Calculated properties

At the PET-MAD-S 1.6 (machine-learned potential) level, InBAsSb (#6) shows a cell volume per atom of 23 A^3/atom.

According to PBE, GeSiCSn (#160) (-1% biaxial strain in the (0001) plane) has a cell volume per atom of 19 A^3/atom.

According to SevenNet-0 (machine-learned potential), ordered Sn0.125Si0.375Ge0.5 (#156) has a cell volume per atom of 24 A^3/atom.

According to rigid-ion Morse (force field), ordered Sn0.4Si0.6O2 (#5) has a cell volume per atom of 28 A^3/atom.

According to GFN1-xTB (tight binding), NbW3S2Se6 (P3m1) (+1.2% biaxial strain in the (0001) plane) has a cell volume per atom of 18 A^3/atom.

According to PBEsol, KSbF6 (P42/mcm) has a cell volume per atom of 17 A^3/atom.

At the PET-OMAD-S (machine-learned potential) level, ordered WNbSi1.5Ge0.5 (#25) shows a cell volume per atom of 15 A^3/atom.

According to rVV10, cubic germanium telluride (#225) has a cell volume per atom of 28 A^3/atom. As measured, it has a volume of 27.27 Å³/atom (diffraction).

According to r2SCAN, GaSbPAs (#160) has a cell volume per atom of 29 A^3/atom.

At the PBEsol level, Sn3SrBa2O9 (#123) (-3% biaxial strain in the (001) plane) shows a cell volume per atom of 13 A^3/atom.

According to MACE-MPA-0+D3(BJ) (machine-learned potential), monoclinic lithium zirconate (-1.5% biaxial strain in the (001) plane) has a cell volume per atom of 10 A^3/atom.

At the PBEsol level, Th3Si2 (#127) shows a cell volume per atom of 25 A^3/atom. Measurements on it find a volume of 25.50 Å³/atom (diffraction).

At the PBE level, KSbO3 (R-3) shows a cell volume per atom of 16 A^3/atom. In the lab, KSbO3 (R-3) shows a volume of 15.11 Å³/atom (diffraction).

At the PBE level, Co3Cu2 (#164) shows a cell volume per atom of 13 A^3/atom.

At the r2SCAN level, Co2Zr (#227) shows a cell volume per atom of 13 A^3/atom. In the lab, it shows a volume of 13.89 Å³/atom (diffraction).

According to LDA, Y4AsO4Cl (#10) (-1% uniaxial strain along [010]) has a cell volume per atom of 16 A^3/atom.

At the SCAN level, ZrCo6SiGe5 (#183) shows a cell volume per atom of 13 A^3/atom.

At the r2SCAN level, Pb4SnCGe4 (#160) shows a cell volume per atom of 29 A^3/atom.

According to SevenNet-l3i5 (machine-learned potential), Al4Hf8CN3 (#164) (+4.5% biaxial strain in the (0001) plane) has a cell volume per atom of 17 A^3/atom.

According to PBE, LiAlS2 (Pmmm) has a cell volume per atom of 22 A^3/atom.

According to PBEsol, Rh4ZrY (#216) (at 15 GPa) has a cell volume per atom of 16 A^3/atom.

At the EAM (force field) level, MoW2Ta2 (#42) shows a cell volume per atom of 17 A^3/atom.

At the PBEsol level, TaTiSi4 (#11) shows a cell volume per atom of 14 A^3/atom.

At the PET-OMat-S (machine-learned potential) level, ZnPbSSe (#156) shows a cell volume per atom of 29 A^3/atom.